Calculated properties

[r²SCAN] TeO2 (space group Fdd2): lowest optical phonon at the zone centre (negative if imaginary) = 141.5 cm⁻¹, mean electronic relative permittivity = 4.396, long-wavelength refractive index (mean over directions) = 2.097 [observed: TeO2 (P41212): refractive index = 2.27 (at 633 nm); TeO2 (alpha, tetragonal paratellurite, P41212): electronic permittivity = 5.38 (single crystal, along c, 300 K, FT-IR reflectance)]
[GGA-PBEsol] palladium germanide (PdGe) (space group P213), at 15 GPa: lowest optical phonon at the zone centre (negative if imaginary) = 72.58 cm⁻¹
[GGA-PBEsol] WMoSn intermetallic (space group I4/mmm), at 3 GPa: lowest optical phonon at the zone centre (negative if imaginary) = 63.53 cm⁻¹
[GGA-PBEsol] barium iridium fluoride (BaIrF6) (space group R-3m), -1.5% biaxial strain in the (11-20) plane: lowest optical phonon at the zone centre (negative if imaginary) = -36.83 cm⁻¹
[PBEsol+D3] CeAg2Ga intermetallic (space group Fm-3m): lowest optical phonon at the zone centre (negative if imaginary) = 95.64 cm⁻¹
[GGA-PBEsol] Cs2NaInI4 (space group P2/m), +2% biaxial strain in the (001) plane: lowest optical phonon at the zone centre (negative if imaginary) = 16.80 cm⁻¹, mean electronic relative permittivity = 3.752, long-wavelength refractive index (mean over directions) = 1.937
[HSE] ordered ScP0.5Sb0.5 (space group P4/mmm): lowest optical phonon at the zone centre (negative if imaginary) = 90.52 cm⁻¹
[HSE] ordered Ba2LaAl0.5In0.5O (space group I4/mmm): lowest optical phonon at the zone centre (negative if imaginary) = -101.3 cm⁻¹
[vdW-DF] Sr2CaAl intermetallic (space group P4mm): lowest optical phonon at the zone centre (negative if imaginary) = 64.72 cm⁻¹
[rVV10] CdTlFCl2 (space group P21/m): lowest optical phonon at the zone centre (negative if imaginary) = 33.44 cm⁻¹
[HSE] MgZnSi (space group F-43m): lowest optical phonon at the zone centre (negative if imaginary) = 239.9 cm⁻¹
[r²SCAN] ScPt2Al3 intermetallic (space group P6/mmm), on the lattice of YPt2Al3: lowest optical phonon at the zone centre (negative if imaginary) = 66.19 cm⁻¹